First-principles data

1. tetradymite-type Sb₂SeTe₂, Si-for-Sb substitution (Si_Sb), 1/14 substitution: DFT (LDA) computed maximum gap around the Fermi energy 0.204 eV, computed highest occupied to lowest unoccupied eigenvalue gap 0.000 eV [measured: undoped Sb2SeTe2 (R-3m): band gap = 0.34 eV (296 K, optical transmission)]
2. Fe₂Co₂Ge, film with its surfaces parallel to the (0001) planes, ~12 Å thick, indexed on the ordered crystal's axes, outermost Fe replaced by Ru: GAM magnetic moment per atom 1.66 Bohr magnetons per atom
3. Ag2CdGeTe4 (space group I-42m), Ga substituting for Ge, 1 in 4: DFT-HSE06 computed highest occupied to lowest unoccupied eigenvalue gap 0.000 eV
4. Hf3Zn3N (space group Fd-3m), In substituting for Hf, 1 in 12: HISS average DOS within approximately ±0.4 eV of the Fermi level 0.428 states/eV per atom
5. Ca₂Cu₄GaSi₃ (space group P-4m2, No. 115): DFT-PBEsol average DOS within approximately ±0.4 eV of the Fermi level 0.393 states/eV per atom
6. Hf2ZrS2Se4 (space group P3m1), Sc substituting for Zr, 1 in 4: r2SCAN+rVV10 substitutional energy 0.40 eV
7. InAl₃P₃Sb (11-20) (space group R3m, No. 160), 10.1 Å thick film: DFT-HSE06 ionization potential (IP) 5.38 eV
8. PtSSe (space group P-3m1, No. 164), 2D form, 2-layer-thick film: HSE06+D3(BJ) (remark: doubtful: this k-mesh is coarse for a metal) ionization potential (IP) 6.53 eV
9. SrLa3Au4 (space group P4/mmm), neutral La vacancy (site 3 of 3), 32-atom cell: AM05 average DOS within approximately ±0.4 eV of the Fermi level 0.804 states/eV per atom
10. NbMnRh6 (space group P4/mmm), neutral Rh-on-Mn antisite, 32-atom cell: DFT-r2SCAN mean radial displacement of the defect's first coordination shell (positive outward) -0.018 Å, maximum atomic displacement in the host lattice 0.028 Å
11. TiPd₃Zn₂ (space group P4/mmm, No. 123), neutral missing Pd atom (V_Pd) (next to 4 Pd and 8 Zn), 24-site supercell, all Δμ = 0 relative to the elemental phases: DFT-r2SCAN defect formation energy 1.55 eV
12. Cd3ZnSe3Te (space group Cm), (010) surface, 4.3 Å film: r2SCAN+rVV10 ionization potential (IP) 6.08 eV
13. Ca2RuGa3 (space group P63/mmc): PET-OMAD-S (machine-learned potential) bulk elastic modulus 69 GPa
14. Ga₂AlB₂P₅ (space group Cm, No. 8), S-for-P substitution (S_P) (site 5 of 5), 10% S substitution: DFT-r2SCAN lattice parameter along the a axis 11.91 Å, cell length b 3.695 Å, unit-cell edge length c 8.776 Å, average distance from the dopant site to its 3 nearest neighbors 2.112 Å, volume change per atom 1.940 %
15. Ca₄PbTe₅ (space group I4/mmm, No. 139): PET-OMat-S (machine-learned potential) enthalpy of formation -1.40 eV per atom
16. Hf5Si3 (space group P63/mcm), Ca substituting for Hf (15-fold site), 1 in 20: DFT-r2SCAN lattice parameter along the a axis 7.880 Å, unit-cell edge length c 5.527 Å, average distance from the dopant site to its 15 nearest neighbors 3.244 Å, volume change per atom 1.466 %
17. Ru₂IrCuAl₂ (space group P4/mmm, No. 123): DFT-PBEsol average DOS within approximately ±0.4 eV of the Fermi level 0.900 states/eV per atom
18. MgY₃Ir₃Zn₂ (space group Amm2, No. 38): PET-MAD-S 1.6 (machine-learned potential) Voigt–Reuss–Hill shear modulus 39.07 GPa, Young's modulus (Voigt–Reuss–Hill average) 104.2 GPa, VRH Poisson's ratio 0.334, aggregate compressional wave velocity V_P 4.059 km s⁻¹, aggregate shear-wave velocity V_S 2.027 km s⁻¹, Debye temperature from elastic constants 252.1 K
19. Pd₂In₃ (11-20) (space group P-3m1, No. 164), 9.1 Å thick film: DFT-PBEsol vacuum work function 4.45 eV
20. Ru2Ni6Si3Ge (space group Pm): PET-OMat-S (machine-learned potential) aggregate shear-wave velocity V_S 2.823 km s⁻¹, Debye temperature from elastic constants 413.4 K
21. Pd₆Au₂Ag (100) (space group C2/m, No. 12), 8.4 Å thick film: TM average DOS within approximately ±0.2 eV of the Fermi level 1.419 states/eV per atom
22. PrRu₄As₁₂ (space group Im-3, No. 204), Ir-for-Ru substitution (Ir_Ru), 1/8 substitution: DFT-PBEsol average DOS within approximately ±0.4 eV of the Fermi level 0.613 states/eV per atom, spin polarization near the Fermi level 55.00 %, M_tot per cell 3.486 Bohr magnetons, maximum atom-resolved spin moment 1.905 Bohr magnetons
23. AgNi₂GaF₈ (010) (space group Cmmm, No. 65), 10.1 Å thick film: WC EA 5.60 eV
24. LaFe (11-20) (space group R-3m, No. 166), 7.9 Å thick film: DFT-r2SCAN (remark: doubtful) surface energy γ 1.00 J m⁻²